DFT results

## chalcopyrite CuGaSe2 [I-42d], -0.75% biaxial strain in the (001) plane
PET-OMat-S (machine-learned potential) results
cell volume per atom: 22.5 Å3/atom
measured: unstrained CuGaSe2 (I-42d): volume 21.76 Å³/atom (293 K, diffraction)

## AuScGe [P63mc], under 15 GPa
TPSS results
cell volume per atom: 16.7 Å3/atom
measured: AuScGe (P63mc) at ambient pressure: volume 18.34 Å³/atom (diffraction)